DFT results

K3Li2Nb5O15 [P4/mbm], +3% biaxial strain in the (110) plane, other dimensions held | PET-OMat-S+D3(BJ) (machine-learned potential) | E(ε) − E(0): 26.99 meV atom⁻¹ | mean in-plane stress (negative in compression): 10.26 GPa
arsenic monosulfide (AsS) [P63mc, no. 186] | PBEsol+D3(BJ) | mean density of states in a window of roughly ±0.2 eV centred on EF: 0.842 states/eV per atom | Fermi velocity averaged over the Fermi surface: 3.585 10⁵ m/s
wurtzite InAs [P63mc], +0.8% biaxial strain in the (10-10) plane | MACE-MPA-0 (machine-learned potential) | average volume per atom: 30.0 Å³/atom; vs experimental value: unstrained InAs (F-43m): volume = 27.79 Å³/atom (diffraction)
SmTi2AlN [P4/mmm, no. 123], at p = 1.5 GPa | DFT-PBEsol | average volume per atom: 16.2 Å³/atom
CdAl4Sb4Se [R3m, no. 160], uniaxially strained by +2.4% along [11-20], zero transverse strain | mBJ | calculated lowest direct band-gap energy E_dir: 0.716 eV
CaCePd2As2 [Pmma, no. 51] | BEEF-vdW | maximum site-projected spin moment: 0.617 μ_B
chalcopyrite CdGeP2 [I-42d], +4.5% biaxial strain in the (001) plane | DFT-HSE06 | calculated lowest direct band-gap energy E_dir: 1.316 eV | E(ε) − E(0): 25.77 meV atom⁻¹ | mean in-plane stress (negative in compression): 3.913 GPa; vs experimental value: unstrained CdGeP2 (I-42d): band gap = 1.8 eV
HfFeRhTl [F-43m, no. 216] | LDA (VWN) | mean density of states in a window of roughly ±0.2 eV centred on EF: 0.324 states/eV per atom | Fermi velocity averaged over the Fermi surface: 2.731 10⁵ m/s
BaLaNO [R3m], -0.8% biaxial strain in the (0001) plane | MACE-MPA-0 (machine-learned potential) | average volume per atom: 19.8 Å³/atom
lithium nitrate (LiNO3) [R-3c, no. 167], uniaxially strained by +1.5% along [1-100], zero transverse strain | DFT-PBEsol | effective mass of electrons: 3.96 m_0
Y4AuAsSe2 [P-1, no. 2] | PET-OMAD-S (machine-learned potential) | transverse acoustic velocity vT in polycrystalline form: 2.317 km/s | elastic Debye temperature θD: 268.2 K
Ti5Ni3 [P4/mmm, no. 123], +1.2% isotropic strain within the (001) plane | DFT-r2SCAN | mean density of states in a window of roughly ±0.2 eV centred on EF: 0.988 states/eV per atom | E(ε) − E(0): 1.623 meV atom⁻¹ | mean in-plane stress (negative in compression): 1.457 GPa
ordered In0.875Ga0.125Se0.5S0.5 [P3m1, no. 156], uniaxial strain ε = -0.75% along [0001] | HSE06+D3 | average volume per atom: 27.8 Å³/atom
ZnAg3 [Pm-3m] | vdW-DF-cx | K0: 115 GPa
C4H10Se [P21, no. 4], at p = 1 GPa | DFT (LDA) | calculated lowest direct band-gap energy E_dir: 3.765 eV
CaB2Se4 [I4/m, no. 87], fixed CaB2S4 cell | DFT-HSE06 | effective mass of electrons: 0.67 m_0
GaBPAs [R3m, no. 160], +1.2% isotropic strain within the (0001) plane | GW (G0W0 from r²SCAN) | calculated lowest direct band-gap energy E_dir: 1.919 eV
Na2ScBiSe2S2 [P2/m], +0.5% biaxial strain in the (001) plane | DFT-PBEsol (remark: doubtful) | effective mass of electrons: 0.73 m_0
HgGa2S2Se2 [P1, no. 1] | DFT-PBEsol | calculated lowest direct band-gap energy E_dir: 1.208 eV
B6NAs5 [Pmm2, no. 25], fixed B6NP5 cell | DFT-PBEsol | mean density of states in a window of roughly ±0.4 eV centred on EF: 0.018 states/eV per atom
Cu2CdSiS4 [Ama2] | DFT-HSE06 (remark: doubtful: it includes the strain energy of another functional's geometry) | ΔEf: -0.48 eV per atom
Cr3IrN [Pm-3m, no. 221] | LDA (VWN) | magnetic moment: 0.00 μ_B/atom
Ta3V2Mo4 [P-3m1, no. 164] | DFT-r2SCAN | calculated bandgap energy: 0.00 eV
B2 PdCu [Pm-3m] | DFT-r2SCAN | C44: 98.10 GPa | Poisson's ratio (Hill): 0.366